Simulation summary

Within DFT-PBEsol, Ru2Co11NiZn2 (I4/mmm) (-2% biaxial strain in the (001) plane) is found to have a lattice constant a of 4.904 Å, a c-axis lattice parameter of 14.36 Å, a density of 10.00 g/cm^3, a mean nearest-neighbour distance of 2.450 Å, a min. Zn–1NN distance of 2.452 Å and a maximum first-shell bond length around zinc of 2.508 Å.
Within DFT-HSE06, Na2CuCl3 (I4/mmm) is found to have a lattice constant a of 3.928 Å, a c-axis lattice parameter of 16.00 Å, a density of 2.903 g/cm^3 and a mean nearest-neighbour distance of 2.575 Å.
KV2S2O (P4/mmm) (+1.6% biaxial strain in the (001) plane) was studied in DFT-PBEsol, where its lattice constant a equals 3.928 Å, its c-axis lattice parameter equals 6.832 Å, its density equals 3.483 g/cm^3, its mean nearest-neighbour distance equals 2.374 Å, its min. K–1NN distance equals 3.347 Å and its maximum first-shell bond length around potassium equals 3.940 Å.
In2GaAlP4 (R3m) (-1.6% biaxial strain in the (0001) plane) was studied in DFT-r2SCAN, where its lattice constant a equals 3.949 Å, its c-axis lattice parameter equals 39.87 Å, its density equals 4.165 g/cm^3, its mean nearest-neighbour distance equals 2.413 Å, its min. Al–1NN distance equals 2.351 Å and its maximum first-shell bond length around aluminum equals 2.399 Å.
Hf4ZrS9Te (P3m1) was studied in rev-vdW-DF2, where its lattice constant a equals 3.643 Å, its c-axis lattice parameter equals 29.70 Å, its density equals 5.942 g/cm^3 and its mean nearest-neighbour distance equals 2.569 Å.
RuRhCo2Al4 (I4/mmm) (under biaxial strain of +1.5% in the (001) plane) was studied in DFT-r2SCAN, where its lattice constant a equals 4.184 Å, its c-axis lattice parameter equals 11.47 Å, its density equals 7.111 g/cm^3, its mean nearest-neighbour distance equals 2.523 Å, its min. Ru–1NN distance equals 2.559 Å and its maximum first-shell bond length around ruthenium equals 2.559 Å.
Sr3MoO6 (P2_1/c) was studied in DFT-r2SCAN, where its lattice constant a equals 5.822 Å, its unit-cell parameter b equals 6.078 Å, its c-axis lattice parameter equals 10.17 Å, its density equals 5.111 g/cm^3, its mean nearest-neighbour distance equals 2.092 Å and its lattice parameter β (conventional cell) equals 124.8 °.
C28H16N2 (C2/c) (at 1.5 GPa) was studied in HSE06+D3, where its lattice constant a equals 10.52 Å, its unit-cell parameter b equals 23.67 Å, its c-axis lattice parameter equals 6.999 Å, its density equals 1.469 g/cm^3, its mean nearest-neighbour distance equals 1.159 Å and its min. C–1NN distance equals 1.078 Å. In the lab, C28H16N2 (C2/c) shows a = 11.053, b = 23.965, c = 7.263 Å (190 K, on the paper's own axes).
WTiCSi (R3m) was studied in DFT-r2SCAN, where its lattice constant a equals 3.074 Å, its c-axis lattice parameter equals 19.16 Å, its density equals 8.636 g/cm^3 and its mean nearest-neighbour distance equals 2.244 Å.
PtCuF4 (Immm) (+3% uniaxial strain along [100]) was studied in DFT-r2SCAN, where its lattice constant a equals 2.997 Å, its unit-cell parameter b equals 6.928 Å, its c-axis lattice parameter equals 7.747 Å, its density equals 6.909 g/cm^3, its mean nearest-neighbour distance equals 1.941 Å and its min. Pt–1NN distance equals 1.976 Å.
Within DFT-r2SCAN, Ti6C3S2 (C2/m) (+1% biaxial strain in the (100) plane) is found to have a lattice constant a of 5.456 Å, a unit-cell parameter b of 9.590 Å, a c-axis lattice parameter of 5.929 Å, a density of 4.374 g/cm^3, a mean nearest-neighbour distance of 2.170 Å and a min. C–1NN distance of 2.084 Å.
Sc4TiMnNi6 (P-3m1) was studied in DFT-r2SCAN, where its lattice constant a equals 5.058 Å, its c-axis lattice parameter equals 7.881 Å, its density equals 6.038 g/cm^3 and its mean nearest-neighbour distance equals 2.586 Å.
Ti3Pt2NiSi3 (P3m1) was studied in DFT-r2SCAN, where its lattice constant a equals 4.079 Å, its c-axis lattice parameter equals 10.00 Å, its density equals 7.798 g/cm^3, its mean nearest-neighbour distance equals 2.459 Å, its min. Ni–1NN distance equals 2.379 Å and its maximum first-shell bond length around nickel equals 2.474 Å.
Hf2FeCu (P4/mmm) was studied in DFT-r2SCAN, where its lattice constant a equals 3.120 Å, its c-axis lattice parameter equals 6.563 Å, its density equals 12.38 g/cm^3 and its mean nearest-neighbour distance equals 2.731 Å.
Within DFT-PBEsol, beta-tungsten is found to have a lattice constant a of 5.032 Å, a density of 19.16 g/cm^3 and a mean nearest-neighbour distance of 2.590 Å. When W (Pm-3n) is measured, a = 5.051 Å (β-W (A15)) and the density is 19 g/cm³ (β-W (A15), X-ray density from lattice constant).
Within DFT-PBEsol, SrCuTeF (P4/nmm) is found to have a lattice constant a of 4.202 Å, a c-axis lattice parameter of 9.053 Å, a density of 6.186 g/cm^3 and a mean nearest-neighbour distance of 2.563 Å. When SrCuTeF (P4/nmm) is measured, a = 4.247, c = 9.2 Å (diffraction cell quoted from ICSD entry 183708).
4H-germanium carbide (-1.5% [0001] uniaxial strain) was studied in DFT-r2SCAN, where its lattice constant a equals 3.230 Å, its c-axis lattice parameter equals 10.42 Å, its density equals 5.975 g/cm^3, its mean nearest-neighbour distance equals 1.961 Å, its min. C–1NN distance equals 1.956 Å and its maximum first-shell bond length around carbon equals 1.973 Å.
Within DFT-r2SCAN, La2IrIn8 (P4/mmm) is found to have a lattice constant a of 4.732 Å, a c-axis lattice parameter of 12.43 Å, a density of 8.286 g/cm^3, a mean nearest-neighbour distance of 3.080 Å, a min. In–1NN distance of 2.783 Å and a maximum first-shell bond length around indium of 3.391 Å. When La2IrIn8 (P4/mmm) is measured, a = 4.703, c = 12.36 Å (powder X-ray diffraction of In-flux-grown crystals).
Li14MnCuO9 (P3) (under biaxial strain of +1% in the (0001) plane) was studied in DFT-r2SCAN, where its lattice constant a equals 5.805 Å, its c-axis lattice parameter equals 7.877 Å, its density equals 2.598 g/cm^3, its mean nearest-neighbour distance equals 1.907 Å, its min. Li–1NN distance equals 1.869 Å and its maximum first-shell bond length around lithium equals 2.523 Å.
silver indium diselenide (AgInSe2) (Fdd2) was studied in DFT-r2SCAN, where its lattice constant a equals 8.695 Å, its unit-cell parameter b equals 8.695 Å, its c-axis lattice parameter equals 11.88 Å, its density equals 5.630 g/cm^3 and its mean nearest-neighbour distance equals 2.621 Å. In the lab, AgInSe2 (chalcopyrite, I-42d) shows a density of 5.81 g/cm³ (X-ray).
Within DFT-r2SCAN, In3Al2P4As (R3m) is found to have a lattice constant a of 4.075 Å, a c-axis lattice parameter of 50.10 Å, a density of 4.129 g/cm^3 and a mean nearest-neighbour distance of 2.451 Å.
MgNi4Ga3 (R-3m) (at 4 GPa) was studied in DFT-r2SCAN, where its lattice constant a equals 4.074 Å, its c-axis lattice parameter equals 19.94 Å, its density equals 8.142 g/cm^3, its mean nearest-neighbour distance equals 2.435 Å, its min. Ga–1NN distance equals 2.378 Å and its maximum first-shell bond length around gallium equals 2.925 Å.
Mn3Co4Pt (P-4m2) was studied in DFT-PBEsol (remark: doubtful), where its lattice constant a equals 3.576 Å, its c-axis lattice parameter equals 7.074 Å, its density equals 10.93 g/cm^3, its mean nearest-neighbour distance equals 2.460 Å, its min. Pt–1NN distance equals 2.529 Å and its maximum first-shell bond length around platinum equals 2.604 Å.
K5AgO2Se (P4/mmm) (-1% [001] uniaxial strain) was studied in DFT-HSE06, where its lattice constant a equals 5.294 Å, its c-axis lattice parameter equals 9.176 Å, its density equals 2.675 g/cm^3, its mean nearest-neighbour distance equals 2.527 Å, its min. O–1NN distance equals 2.005 Å and its maximum first-shell bond length around oxygen equals 2.005 Å.